Computed values

Crystal	Symmetry	Case	Method	Result	experimental value
Au5Nb7Pd14Pt	#8	-	DFT-r2SCAN	net magnetic moment μ 0.00 μB per atom	-
Cu15TaNb4S20	P-42m	-	DFT-r2SCAN	average volume per atom 20.6 Å3/atom	-
O2Sc2Ta7	#139	-	DFT-r2SCAN	net magnetic moment μ 0.00 μB per atom	-
B2 CoTi	#221	elements: metals	DFT-r2SCAN	minimum site-exchange energy of two unlike atoms 2.43 eV	-
CaF4Rb2	#139	-	DFT-r2SCAN	G 19 GPa; modulus of elasticity 50 GPa	-
Zr9N10	P63/mmc	-	DFT-r2SCAN	mass density 6.87 g/cc; energy relative to competing phases 56 meV per atom; cohesive energy Ec 7.06 eV atom⁻¹; D(EF) 0.09 per eV per atom	-
rock-salt titanium monocarbide	-	-	DFT-r2SCAN	G 193 GPa; modulus of elasticity 466 GPa	shear modulus 186 GPa (single crystal, 298 K, carbon-deficient, C/Ti 0.91), Young's modulus 450 GPa
Sc9Al	P-6m2	-	DFT-r2SCAN	incompressibility 59 GPa	-
Al2Na2SSe5Si2Te2	#1	-	DD-r²SCANH with spin-orbit coupling	difference between the lowest direct and fundamental band gaps (E_dir − Eg) in DD-r2SCANH 0.00 eV	-
spurrite (CCa5O11Si2)	-	-	DFT-r2SCAN	net magnetic moment μ 0.00 μB per atom	-
Bi3AsO6	C2/m	-	DFT-r2SCAN	elongation of the Wulff shape 1.17; ECS flatness 1.26; dominant facet family's share of the equilibrium crystal shape (ECS) area 70 %; Wulff-shape surface energy Σγ_hkl A_hkl/ΣA_hkl 0.15 J m⁻²; ΔEf (5 nm particle) -1.223 eV atom⁻¹; sphericity of the equilibrium crystal shape 0.79	-
RbHf5N6	R-3m	-	DFT-r2SCAN	mass density 11.34 g/cc; energy relative to competing phases 39 meV per atom; cohesive energy Ec 6.81 eV atom⁻¹; D(EF) 0.20 per eV per atom	-
Cd2Mg2Se3Te	#5	-	an optimally tuned hybrid with spin-orbit coupling	computed band gap Eg 3.00 eV	-
Bi2SF4	Cm	-	DFT-HSE06	computed Eg (direct) 3.48 eV; computed fundamental gap including spin–orbit effects 3.01 eV	-
NbOF3	Cmcm	-	r²SCAN+rVV10	mass density 4.30 g/cc; energy relative to competing phases -30 meV per atom; cohesive energy Ec 5.75 eV atom⁻¹	-
CaHfO3 (calcium hafnate)	#148	-	DFT-HSE06	computed band gap Eg 6.69 eV	-